Calculated properties

| Formula | Space group | Case | Method | V/N [Å3/atom] | experiment |
|---|---|---|---|---|---|
| SrZn | Cmcm | - | DFT (PBEsol) | 30 | - |
| scheelite-type BaWO4 | I41/a | -1% biaxial strain in the (001) plane | DFT (r2SCAN) | 17 | - |
| VTa2N3 | R32 | - | DFT (r2SCAN) | 10 | - |
| Ba2Zn2OSe2F2 | I4/mmm | - | DFT (r2SCAN) | 19 | - |
| KSc2NbO6 | C2/m | - | MACE-MPA-0 (machine-learned potential) | 13 | - |
| InGa3Al4N8 | P3m1 | - | PET-MAD-S 1.6 (machine-learned potential) | 11 | - |
| LaCN2I | P21/m | - | DFT (r2SCAN) | 19 | - |
| Be2SSe | P-4m2 | at 2 GPa | DFT (r2SCAN) | 15 | - |
| Ti3Ag | Pm-3n | biaxial ε_∥ = -3%, (001) plane | hybrid DFT (HSE06) | 16 | unstrained Ti3Ag (P4/mmm): volume 17.31 Å³/atom (diffraction) |
| Mn3CrRu4 | Im-3m | - | DFT (PBEsol) | 13 | - |
| SrCa3Ge4 | Cm | -2% uniaxial strain along [100] | PET-OMAD-S (machine-learned potential) | 25 | - |
| CuScTe2 | R3m | - | DFT (r2SCAN) | 30 | - |
| HfZrSe2Te2 | C2/m | biaxial ε_∥ = -1.6%, (100) plane | r2SCAN+D3(BJ) | 28 | - |
| YRh3Al2 | P6/mmm | - | PET-OMat-S (machine-learned potential) | 17 | - |
| KPtF6 | R-3 | - | r2SCAN+D3(BJ)+SOC | 14 | - |
| HfAuAg | I4mm | - | BEEF-vdW | 19 | - |
| In4AlP3Sb2 | Imm2 | at 8 GPa | DFT (r2SCAN) | 25 | - |
| zinc-blende MgSe | F-43m | - | DFT (LDA) | 25 | - |
| CsNaSeF6 | P312 | +1% biaxial strain in the (0001) plane | DFT (r2SCAN) | 20 | - |
| VF2Cl2 | P2/c | at 3 GPa | r2SCAN+D3(BJ) | 16 | - |
| CdGaAsSe | R3m | - | hybrid DFT (HSE06) | 26 | - |
| CdHgZn2Te3Se | Cm | - | Stillinger-Weber (force field) | 29 | - |
| NbMoN | P4/nmm | - | DFT (PBEsol) | 12 | - |
| AuPbAs | P3m1 | - | rMS-RPBEl | 24 | - |